Si3H, 2D slab, F-terminated in place of the outermost H / HSE06@PBE / EA 5.3 eV
hexagonal TaSiC2 (space group P63mc, hexagonal) / PBE / electronic density of states near the Fermi level (within about 0.4 eV) 0.271 states/eV per atom
orthorhombic ordered Mg0.8Zn0.2O (space group Immm, orthorhombic), (001)-oriented surface, d_slab = 7.5 Å / RPBE / ionization potential (IP) 4.1 eV
monoclinic Ga3Al2PSb2As2 (space group Cm, monoclinic) / PBE / volume per atom 25 Å³/atom
monoclinic ordered Ge0.5Si2.5N4 (space group Pm, monoclinic), neutral germanium interstitial, 28-atom supercell, referenced to the pure elements / PBEsol / E_form 5.3 eV
Ga3TeS2, sheet / HSE06 / EA 3.7 eV
TaNbN (space group P3m1), (11-20) surface, 7.7 Å film / PBEsol / surface formation energy 3.0 J m⁻²
beta-TaNO (space group P21/c, monoclinic), (001)-oriented surface, d_slab = 10.3 Å / HSE06@PBE / calculated minimum vertical band gap 3.170 eV [lab value: bulk TaNO (P21/c): smallest direct gap = 2.67 eV (powder, optical)]
tetragonal RuNi2Si6 (space group I4/mmm, tetragonal), (100)-oriented surface, d_slab = 5.8 Å / PBE / calculated bandgap energy 0.0 eV
orthorhombic Fe4Co6MnNi5 (space group Fmmm, orthorhombic) / PBEsol / electronic density of states near the Fermi level (within about 0.4 eV) 1.038 states/eV per atom / spin polarisation in the vicinity of the Fermi level -36.70 % / highest spin magnetic moment among all atomic sites 2.714 Bohr magnetons
tetragonal Cs2PdI2Br4 (space group I4/mmm, tetragonal) / PET-MAD-S 1.6 (machine-learned potential) / volume per atom 37 Å³/atom [lab value: volume = 36.38 Å³/atom (diffraction)]
rhombohedral Al5PAs3Sb (space group R3m, rhombohedral), (11-20)-oriented surface, d_slab = 6.1 Å / HSE06 / calculated minimum vertical band gap 0.765 eV
hexagonal Cs2TiPCl (space group P-6m2, hexagonal), (11-20)-oriented surface, d_slab = 4.3 Å / PBEsol / net spin moment 0.4 Bohr magnetons per atom
M-type LuTaO4 (space group C2/c), (010) surface, 5.4 Å film / PBE / EA 3.2 eV
SrCdBr4, 2D slab / HSE06 / calculated bandgap energy 4.4 eV
TiS (space group P-6m2), (11-20) surface, 6.5 Å film / PBE / ionization potential (IP) 3.8 eV
trigonal ZrTe2 (space group P-3m1, trigonal) / LDA / electronic density of states near the Fermi level (within about 0.4 eV) 0.367 states/eV per atom
rhombohedral CoAl4 (space group R-3m, rhombohedral) / PW91 / net spin moment 0.1 Bohr magnetons per atom
trigonal SbAlSe3 (space group P3m1, trigonal), antimony-site titanium, with 25% titanium / HSEsol / calculated occupied-unoccupied gap 1.240 eV
rhombohedral PbSiGe2 (space group R3m, rhombohedral), (11-20)-oriented surface, d_slab = 10.6 Å / PBE / electron work function 4.5 eV
Hf3Zr3N8 (space group R-3m) / PBEsol / harmonic mean of the directional hole effective masses 0.603 m_0 / mixing energy relative to Hf3N4 and Zr3N4 in the Fd-3m structure -10.28 meV per atom
monoclinic GaAl2N3 (space group Cm, monoclinic), neutral nitrogen-site vacancy (site 6 of 6), 24-atom supercell / PBE / average outward displacement of the defect's nearest neighbors -0.032 Å / largest displacement magnitude among host-lattice atoms 0.144 Å
hafnon (HfSiO4), (110)-oriented surface, d_slab = 11.6 Å / PW91 / calculated minimum vertical band gap 4.623 eV
trigonal CdZnSSe (space group P3m1, trigonal), (11-20)-oriented surface, d_slab = 8.0 Å / LDA / EA 4.0 eV
B1 CrN / PBEsol (remark: not the ground state) / net spin moment 0.9 Bohr magnetons per atom
trigonal ZnSiSb2 (space group P3m1, trigonal), (11-20)-oriented surface, d_slab = 4.3 Å / LDA / ionization potential (IP) 5.2 eV
YSc3B8 (space group P6/mmm), neutral C interstitial, 24-atom cell / LDA / electronic density of states near the Fermi level (within about 0.4 eV) 0.296 states/eV per atom
ZrTaC2 (space group R-3m) / MACE-MPA-0 (machine-learned potential) / volume per atom 12 Å³/atom
orthorhombic PtPdGeSi (space group Pmn21, orthorhombic), (100)-oriented surface, d_slab = 3.6 Å / r2SCAN / electronic density of states near the Fermi level (within about 0.2 eV) 0.589 states/eV per atom
monoclinic ZrTiAs2Br2 (space group P2/m, monoclinic) / LDA / electronic density of states near the Fermi level (within about 0.2 eV) 0.424 states/eV per atom
hcp Ru (space group P63/mmc), (0001) surface, 12.9 Å film / PBE / electronic density of states near the Fermi level (within about 0.2 eV) 1.035 states/eV per atom
tetragonal HfSiSe (space group P4/nmm, tetragonal), (100)-oriented surface, d_slab = 3.6 Å / r2SCAN / average nearest-neighbor distance 2.531 Å / extent of the slab's atomic coordinates along the surface normal 3.203 Å / closest atom–atom distance 2.314 Å